First-principles data

TM gives a (100)-oriented surface of TlHfS2F (space group P21/m) (15.0 Å thin film) a calculated bandgap of 1.58 eV.
r²SCAN gives a (100)-oriented surface of ScAl2Si (space group I-4m2) (3.9 Å thin film) a calculated bandgap of 0.00 eV.
r²SCAN gives a (10-10)-oriented surface of TiNiGa (space group P-62m) (11.6 Å thin film) a calculated bandgap of 0.00 eV.
HSE gives a (100)-oriented surface of digallium tetraiodide (space group C2) (20.6 Å thin film) a calculated bandgap of 3.41 eV.
HSE gives a (001)-oriented surface of YIrGa (space group Pnma) (11.5 Å thin film) a calculated bandgap of 0.00 eV.
LDA gives a sheet of NbW2MoS8 (space group Pm) (2 layers) a calculated bandgap of 0.00 eV.
HSE gives melilite-type Be2Y2SiO7 a calculated bandgap of 7.03 eV.
GGA-PBEsol gives YIr3 (space group C2/m) a calculated bandgap of 0.00 eV. In experiments on YIr3 (R-3m), the band gap is 0 eV (a metal, no gap).
GGA-PBEsol gives TaTiNb2Zn12 (space group I4/mmm) a calculated bandgap of 0.00 eV.
SG4 predicts that a (100)-oriented surface of SrZnBiSb (space group I4/mmm) (6.7 Å thin film) has a calculated bandgap of 0.00 eV.
GGA-PBEsol gives a (101)-oriented surface of LiYS2 (space group I41/amd) (9.7 Å thin film) a calculated bandgap of 2.29 eV.
GGA-PBEsol predicts that a (110)-oriented surface of TiMo2 (space group I4/mmm) (8.8 Å thin film) has a calculated bandgap of 0.00 eV.
HSE gives a (11-20)-oriented surface of ordered Sn0.5Ge1.5C (space group P3m1) (5.4 Å thin film) a calculated bandgap of 0.00 eV.
HSE gives a (001) film of BaNiSi (about 8 Å thick (on the ordered crystal's own axes), with Ga for the outermost Si) a calculated bandgap of 0.00 eV.
HSE gives a (110)-oriented surface of MgAgP (space group F-43m) (8.6 Å thin film) a calculated bandgap of 0.79 eV.
LDA gives a (010)-oriented film of Li2TlCl3 (~8 Å thick, indexed on the ordered crystal's axes, outermost Tl replaced by Cs) a calculated bandgap of 4.00 eV.
r²SCAN gives LaPtAl (space group Pnma) a calculated bandgap of 0.00 eV.
HSE gives a (111)-oriented surface of Ba2MgH6 (space group Fm-3m) (4.6 Å thin film) a calculated bandgap of 3.80 eV.
LDA predicts that a (100)-oriented surface of Cd3Zn3S4Se2 (space group C2) (12.1 Å thin film) has a calculated bandgap of 1.50 eV.
HSEsol gives RhAl8 (space group I4/mmm) a calculated bandgap of 0.00 eV.
HSE gives a (110)-oriented surface of MgScZr2 (space group P4mm) (8.9 Å thin film) a calculated bandgap of 0.00 eV.
HSE predicts that SrAuBi (space group F-43m) has a calculated bandgap of 0.00 eV.
PBEsol0 predicts that lithium aluminum diselenide (space group I-42d) has a calculated bandgap of 4.55 eV. Experimentally, LiAlSe2 (Pna21) has a band gap of 3.6 eV (powder, optical band gap).
DD-r2SCANH gives TeBiCl (space group Cmc21) a calculated bandgap of 2.17 eV. As measured, TeBiCl (polar hexagonal layered, P63mc) has a band gap of 0.7 eV (optical spectroscopy).
HSE gives Ti2Cr2CN3 (space group R-3m) a calculated bandgap of 0.00 eV.
v2-sregTM predicts that RbO2F2 (space group C2/m) has a calculated bandgap of 0.00 eV.
GGA-PBEsol predicts that a (101)-oriented surface of Zr4VN4 (space group I4/m) (7.6 Å thin film) has a calculated bandgap of 0.00 eV.
HSE gives a (101)-oriented film of Zr3Fe2Au (~9 Å thick, indexed on the ordered crystal's axes, outermost Fe replaced by Mn) a calculated bandgap of 0.00 eV.
r²SCAN predicts that the (100) surface of In2PAs (space group Pca21) (10.9 Å film) has a calculated bandgap of 0.82 eV.
r²SCAN gives a (10-10)-oriented surface of CeSn (space group P63/mmc) (7.5 Å thin film) (remark: doubtful: the gap is so narrow that the bands may be crossed or inverted) a calculated bandgap of 0.02 eV.
r²SCAN gives a (110)-oriented film of MnPt2Al (thickness ≈ 12 Å, Ga substituted for the outermost Al) a calculated bandgap of 0.00 eV.
GGA-PBEsol predicts that HfPtSi (space group P21/m) has a calculated bandgap of 0.00 eV.